Computed values

formula, space group, case, expt., theory, remark, result
Ba4Te3O, "Pm-3m, #221", -, -, GGA-PBEsol, doubtful, mean electronic relative permittivity 6.235; long-wavelength refractive index (mean over directions) 2.497
CsRbTl2Hg2S4, "P2, #3", (001) in-plane biaxial strain of +1%, -, r²SCAN, -, mean electronic relative permittivity 4.560; long-wavelength refractive index (mean over directions) 2.135
MgCdO2, I-42d, at 12 GPa, -, LDA, -, mean electronic relative permittivity 4.490; long-wavelength refractive index (mean over directions) 2.119; birefringence (extraordinary less ordinary index) 0.043
Ba2SrH3O3Br3, R3, "+2% uniaxial strain along [11-20], other dimensions held", -, r²SCAN+D3(BJ), -, mean electronic relative permittivity 2.999; long-wavelength refractive index (mean over directions) 1.732
CdScAsS, "R3m, #160", -, -, GGA-PBEsol, doubtful: it relaxed to a cell whose proportions differ from the given one's by over 8%, mean electronic relative permittivity 7.704; long-wavelength refractive index (mean over directions) 2.776
LiHBrI, "Pm, #6", -, -, LDA, -, mean electronic relative permittivity 3.268; long-wavelength refractive index (mean over directions) 1.808
ordered CdSe0.75S0.25, "Amm2, #38", -, "CdSe0.75S0.25 (alloy, P63mc): refractive index 2.38 (film, transmission)", r²SCAN, doubtful, mean electronic relative permittivity 5.854; long-wavelength refractive index (mean over directions) 2.420
indium germanate, "Fd-3m, #227", -, -, r²SCAN, -, mean electronic relative permittivity 4.295; long-wavelength refractive index (mean over directions) 2.072; birefringence (extraordinary less ordinary index) 0.000
CaMgSe2, "Cmcm, #63", -, -, GGA-PBEsol, -, mean electronic relative permittivity 5.761; long-wavelength refractive index (mean over directions) 2.400
Cs2LiAg3F6, "C2, #5", lattice fixed to that of Cs2Na3LiF6, -, r²SCAN+D4, -, mean electronic relative permittivity 2.929; long-wavelength refractive index (mean over directions) 1.711
PbZrO3, P21/m, -, "PbZrO3 (Pbam): electronic permittivity 4.8, refractive index 2.2 (at 589 nm, greatest principal value)", r²SCAN, -, mean electronic relative permittivity 5.742; long-wavelength refractive index (mean over directions) 2.396
Cd4SSe2Te, "I-42m, #121", -, -, GGA-PBEsol, doubtful, mean electronic relative permittivity 8.068; mean lattice thermal conductivity at 300 K 5.263 W/(m K); lattice thermal conductivity across the c axis at 300 K 5.287 W/(m K); lattice thermal conductivity along the c axis at 300 K 5.216 W/(m K); mean lattice thermal conductivity at 300 K with a single isotope of each element 5.336 W/(m K); long-wavelength refractive index (mean over directions) 2.840